First-principles data

magnesium germanium nitride [#160] (+1.2% biaxial strain parallel to (0001)) was studied in PET-MAD-S 1.6 (machine-learned potential), where its volume equals 12.2 Å³ per atom.

the Sc-Ag-Rh compound Sc4AgRh3 [#229] was studied in PET-OMAD-S (machine-learned potential), where its volume equals 16.8 Å³ per atom.

Within optB88-vdW, Ga2AlAs2Sb [#119] is found to have a volume of 26.1 Å³ per atom.

Measurements on La (Fm-3m) find a volume of 37.30 Å³/atom (diffraction). fcc La [Fm-3m] was studied in GGA-PBEsol, where its volume equals 34.1 Å³ per atom.

Within MACE-MPA-0 (machine-learned potential), the Ta-Rh-Co compound TaRhCo2 [#123] is found to have a volume of 13.1 Å³ per atom.

Si2CSn [#42] was studied in PET-OMat-S (machine-learned potential), where its volume equals 19.0 Å³ per atom.

Within GGA-PBEsol, ordered Hf0.5Zr0.5C [#129] is found to have a volume of 12.5 Å³ per atom.

Within PET-MAD-S 1.6 (machine-learned potential), the Ti-Mo compound TiMo [#67] is found to have a volume of 16.2 Å³ per atom.

Measurements on InN (P63mc) find a volume of 15.39 Å³/atom (diffraction). wurtzite indium nitride was studied in DFT-LDA, where its volume equals 15.0 Å³ per atom.

Zr3NbN4 [Pm-3m] was studied in r2SCAN meta-GGA, where its volume equals 11.7 Å³ per atom.

Nb2WCN2 [#156] was studied in GGA-PBE, where its volume equals 10.8 Å³ per atom.

Experiment gives unstrained PbSe (Fm-3m) a volume of 28.45 Å³/atom (120 K, diffraction). clausthalite (lead selenide) (uniaxial strain ∥ [001]: +3.6%) was studied in PET-OMat-S (machine-learned potential), where its volume equals 30.9 Å³ per atom.

Within DFT-LDA, half-Heusler MgNiSb is found to have a volume of 17.5 Å³ per atom.

In experiments on TiN (Fm-3m) at ambient pressure, the volume is 9.51 Å³/atom (diffraction). osbornite (titanium nitride) (at 7.5 gigapascals) was studied in GGA-PBE, where its volume equals 9.4 Å³ per atom.

In experiments on ZnF2 (P42/mnm) at ambient pressure, the volume is 11.56 Å³/atom (293 K, diffraction). rutile zinc fluoride (at 8 gigapascals) was studied in GGA-PBE, where its volume equals 11.4 Å³ per atom.

In the lab, Pt3In (Pm-3m) shows a volume of 15.86 Å³/atom (diffraction). Within PET-OMAD-S (machine-learned potential), L12 Pt3In is found to have a volume of 15.9 Å³ per atom.

ordered W0.5Mo0.5N [#187] was studied in PET-OMat-S (machine-learned potential), where its volume equals 10.3 Å³ per atom.

In experiments on unstrained ZnS (F-43m), the volume is 19.84 Å³/atom (diffraction). zinc-blende ZnS [F-43m] (-0.8% biaxial strain in the (001) plane) was studied in Stillinger-Weber (force field), where its volume equals 19.6 Å³ per atom.

Within r2SCAN meta-GGA, zirconium vanadium carbide (ZrVC) [#160] is found to have a volume of 13.9 Å³ per atom.

As measured, CaO (Fm-3m) at ambient pressure has a volume of 13.95 Å³/atom (298 K, diffraction). rock-salt CaO [Fm-3m] (at 12 GPa) was studied in PET-OMAD-S (machine-learned potential), where its volume equals 12.4 Å³ per atom.

Measurements on Au2Pb (Fd-3m) find a volume of 20.75 Å³/atom (diffraction). hunchunite (Au2Pb) was studied in r2SCAN meta-GGA, where its volume equals 21.7 Å³ per atom.

MoPt [Pmma] (+0.75% biaxial strain in the (010) plane) was studied in GGA-PBE, where its volume equals 15.6 Å³ per atom.

the Nb-Ir-Co compound NbIrCo2 [#123] was studied in GGA-PBEsol, where its volume equals 12.7 Å³ per atom.

Measurements on InCl (P213) find a volume of 29.56 Å³/atom (diffraction). Within PET-OMAD-S (machine-learned potential), indium(I) chloride [#63] is found to have a volume of 27.7 Å³ per atom.

When unstrained Pd (Fm-3m) is measured, the volume is 14.71 Å³/atom (diffraction). palladium [#225] (-1% biaxial strain parallel to (001)) was studied in r2SCAN meta-GGA, where its volume equals 14.9 Å³ per atom.

Measurements on unstrained NaBr (Fm-3m) find a volume of 26.65 Å³/atom (305 K, diffraction). Within r2SCAN meta-GGA, rock salt sodium bromide [#225] (-0.5% biaxial strain parallel to (110)) is found to have a volume of 25.9 Å³ per atom.

L1₁-ordered PtCu was studied in DFT-LDA, where its volume equals 13.1 Å³ per atom.

When unstrained BN (F-43m) is measured, the volume is 5.91 Å³/atom (diffraction). Within GFN1-xTB (tight binding), BN [F-43m] (-3% uniaxial strain along [110]) is found to have a volume of 5.8 Å³ per atom.

As measured, PdSe (P42/mbc) has a volume of 19.50 Å³/atom (153 K, diffraction). palladium(II) selenide [#194] was studied in r2SCAN meta-GGA, where its volume equals 18.4 Å³ per atom.

Measurements on Ca (Fm-3m) find a volume of 43.93 Å³/atom (298 K, diffraction). Within DFT-LDA, fcc calcium is found to have a volume of 37.7 Å³ per atom.

As measured, unstrained IrO2 (P42/mnm) has a volume of 10.68 Å³/atom (diffraction). rutile-type iridium oxide (-1.2% biaxial strain parallel to (001)) was studied in BLYP, where its volume equals 11.2 Å³ per atom.

CaCu5-type LaCu5 [#191] was studied in AM05, where its volume equals 15.0 Å³ per atom.